1. Ga3PAs2 (P3m1), +1.5% biaxial strain in (0001), no Poisson relaxation: PBE energy relative to the unstrained cell 5.144 meV/atom, mean in-plane stress, positive in tension 2.332 GPa
2. Mn2SrBa3O6 (Cc): PBE+U largest spin moment on one atom 4.440 μB
3. rock salt CdO, at 12 gigapascals: PET-OMat-S (machine-learned potential) volume 12.6 Å³ per atom [expt.: CdO (Fm-3m) at ambient pressure: volume = 12.94 Å³/atom (diffraction)]
4. ordered Hf0.25Ti0.75O2 (C222): mBJ (remark: doubtful) hole mass (harmonic mean over directions) 2.961 m_e
5. B3 BeS, -1% uniaxial deformation along [001]: PBE0@PBE theoretical band gap 4.68 eV [expt.: unstrained BeS (F-43m): band gap = 5.5 eV]
6. TiCoSi (P-62m), -2% uniaxial strain along [1-100]: PBEsol mean transverse strain 0.588 %
7. NiCoSi4 (P4/mmm), -4.5% biaxial strain parallel to (001): PBEsol strain normal to the (001) plane 6.050 %
8. InSbSe2Te (R3m): PET-OMAD-S+D3(BJ) (machine-learned potential) (remark: without LO-TO splitting) highest zone-center phonon frequency 192 cm⁻¹
9. LaKH2 (P-3m1): PBEsol theoretical band gap 0.00 eV
10. Na2NiCoAs2 (P-4m2): PET-OMat-S (machine-learned potential) elastic constant C44 21.30 GPa
11. cubic LaAlO3 (Pm-3m): PBEsol lattice constant a 3.771 Å, density 6.622 g/cm³, mean distance to the nearest neighbour 2.042 Å, shortest distance from La to its first shell of neighbours 2.667 Å, longest distance from La to its first shell of neighbours 2.667 Å [expt.: a = 3.791 Å (cubic perovskite); LaAlO3 (perovskite, R-3c): density = 6.532 g/cm³ (from unit-cell volume)]
12. YHF (F-43m): PBE lattice constant a 5.409 Å, density 4.572 g/cm³, mean distance to the nearest neighbour 2.342 Å, shortest distance from F to its first shell of neighbours 2.342 Å, longest distance from F to its first shell of neighbours 2.342 Å
13. cubic TaNaO3, under uniaxial strain of +3% in the [001] direction, other dimensions fixed: HSE06 theoretical smallest direct gap 4.277 eV [expt.: unstrained TaNaO3 (perovskite, Pnma): band gap = 4.0 eV (approximate)]
14. GdK2RbS3 (P213): PBE+U formation energy -1.56 eV per atom
15. FePt3 (C2/m): PBEsol (remark: not the ground state) density of states within about 0.2 eV of the Fermi level 1.088 states/eV per atom, mean Fermi velocity 3.406 10⁵ m/s, spin polarisation near the Fermi level -22.92 %, largest spin moment on one atom 3.038 μB [expt.: FePt3 (Pm-3m): ordered moment = 3.3 μB (for Fe)]
16. Co7Fe9 (Pm-3m), -2.4% uniaxial deformation along [110]: PBE (remark: doubtful) energy relative to the unstrained cell 5.695 meV/atom